DFT results

Compound & Symmetry & Case & Method & Remark & Result & measured \\
\hline
Ca3 N6 W2 & No. 139 & - & HSE06 & - & electronic density of states near the Fermi level (within about 0.4 eV) 0.055 states/eV per atom & - \\
MgCoZn12 & C2/m & - & HSE06 & - & calculated E_gap 0.00 eV & - \\
B1 Ga1 N1 P1 & - & neutral vacant Ga site in a sheet, 32-atom supercell & SCAN+rVV10 & - & max. atomic spin moment m_s 0.469 Bohr magnetons & - \\
ordered Cs0.5Rb0.5LaO2 & No. 187 & neutral vacant O site (site 1 of 2), 32-atom supercell, referenced to the pure elements & LDA & doubtful: it includes the strain energy of another functional's geometry & formation energy 6.52 eV & - \\
Co2 Fe1 Pt1 & No. 123 & - & PBEsol & - & lattice parameter along the a axis 3.631 Å; c lattice constant 3.625 Å & - \\
Al3 Ga2 N4 P1 & No. 160 & C-for-N substitution (site 3 of 4), 1-in-12 replacement & PBEsol & doubtful: it relaxed to a cell whose proportions differ from the given one's by over 8% & ΔE_sub 1.74 eV & - \\
C2 W1 Y1 (110) & No. 62 & 4.3 Å thick & r2SCAN & - & calculated E_gap 0.00 eV & - \\
Ba2V2O7 & C2/m & - & PBEsol & doubtful & electron effective mass 2.29 mₑ & - \\
Cd3 Ga1 In1 O6 & No. 160 & N-for-O substitution (site 5 of 6), x_N = 4.17% & r2SCAN & - & net magnetic moment of the simulation cell (spin only) 1 Bohr magnetons; max. atomic spin moment m_s 0.585 Bohr magnetons & - \\
wurtz-stannite MgCu2SiS4 & - & - & BEEF-vdW & - & calculated maximum gap around the Fermi energy 1.938 eV; calculated energy gap between occupied and unoccupied states 1.938 eV & band gap = 3.2 eV (powder, UV/Vis/NIR diffuse reflectance) \\
Cr1 Rh2 Sn1 & No. 123 & Pt-for-Rh substitution, 1-in-16 replacement & PBEsol & - & lattice parameter along the a axis 4.093 Å; c lattice constant 3.589 Å; average bond length at the dopant site (12 nearest neighbors) 2.791 Å; per-atom volume change ΔV/V_0 0.421 % & - \\
In1 Pt1 Rh1 Sc1 (100) & No. 119 & 6.4 Å thick & optB88-vdW & - & electron work function 4.20 eV & - \\
Al2 Co1 Ni2 Ti1 (010) & No. 65 & 12.4 Å thick & PBEsol & - & electronic density of states near the Fermi level (within about 0.2 eV) 0.499 states/eV per atom & - \\
Hf2Mn3Ge & R-3m & neutral Hf vacancy, 24-atom cell & TM & doubtful: the cells may be in different spin or electronic states, so their differences needn't come from the stated change & spin polarization near the Fermi level 17.22 %; net magnetic moment of the simulation cell (spin only) 6.38 Bohr magnetons; max. atomic spin moment m_s 1.045 Bohr magnetons & - \\
anti-NiAs-type NbN & - & Re-for-Nb substitution, 1-in-18 replacement & HSE06 & - & electronic density of states near the Fermi level (within about 0.4 eV) 0.097 states/eV per atom & - \\
Al1 N1 O1 Zn1 & No. 29 & - & r2SCAN+D3(BJ)-ATM & - & electron effective mass 0.31 mₑ & - \\
Ga4 Ir2 Rh1 & No. 139 & neutral Rh antisite on the Ir site, 28-atom supercell, referenced to the pure elements & MACE-MPA-0 (machine-learned potential) & - & formation energy -0.61 eV & - \\
Y2HfN3 & I4/mmm & (110) surface, 9.5 Å film & PET-OMAD-S (machine-learned potential) & - & surface energy per unit area 1.14 J/m2 & - \\
Pt5 Sb1 Sr1 & No. 2 & neutral vacant Sr site (18-fold site), 42-atom supercell, referenced to the pure elements & PET-OMAD-S (machine-learned potential) & - & formation energy 4.01 eV & - \\
Ga2 O4 Sn1 & No. 40 & Cl-for-O substitution (site 1 of 3), 1-in-24 replacement & HSE06 & doubtful: it includes the strain energy of another functional's geometry & ΔE_sub 3.81 eV & - \\
MgCo3Al2 & - & (110) film, about 8 Å thick, with Ga for the outermost Al & HSE06 & - & net spin moment 0.74 Bohr magnetons per atom & - \\
Ca5 Pd2 & No. 2 & Ti-for-Ca substitution (4-fold site), 1-in-20 replacement & MS-PBEl & doubtful: it includes the strain energy of another functional's geometry & ΔE_sub 1.18 eV & - \\
B1 Mg1 O3 Rb1 & No. 198 & neutral vacant Rb site, 24-atom supercell & vdW-DF & - & calculated maximum gap around the Fermi energy 4.841 eV; calculated energy gap between occupied and unoccupied states 0.000 eV & - \\
S2 Se2 Sn1 Zr1 & No. 31 & 2D sheet, N = 3 layers & rVV10 & doubtful: the gap is so narrow that the bands may be crossed or inverted & calculated E_gap 0.08 eV & - \\
Cd1 Pb2 Se4 Sn1 (11-20) & No. 160 & 4.2 Å thick & HSE06 & - & mean nearest-neighbour distance 2.743 Å; film thickness measured between the outermost atomic centers 2.247 Å; shortest interatomic contact 2.692 Å & - \\
Ta2MoS5Se & Cm & - & rev-vdW-DF2 & doubtful: it includes the strain energy of another functional's geometry & formation energy from the elements -1.09 eV/atom & - \\
Ni5 Pt3 & No. 65 & neutral vacant Pt site (next to 10 Ni and 2 Pt), 32-atom host supercell, Pt-rich regime & optPBE-vdW & doubtful: it includes the strain energy of another functional's geometry & formation energy 1.37 eV & - \\
Mo5 Ti3 (010) & No. 12 & 11.2 Å thick & r2SCAN & - & electronic density of states near the Fermi level (within about 0.2 eV) 1.030 states/eV per atom & - \\
Cu1 Mg6 Pd2 & No. 164 & Au-for-Cu substitution, 1-in-4 replacement & r2SCAN & - & ΔE_sub -1.17 eV & - \\
Al2 Ta3 (100) & No. 127 & 10.4 Å thick & LDA & - & calculated E_gap 0.00 eV & - \\
Ag2 Cd1 S1 Si1 Te3 & No. 1 & - & PBE0 & - & calculated E_gap 1.66 eV & - \\
Mn4CuAl5 & P4/mmm & (110) surface, 5.8 Å film & HSE06 & doubtful: it includes the strain energy of another functional's geometry & surface energy per unit area 1.27 J/m2 & - \\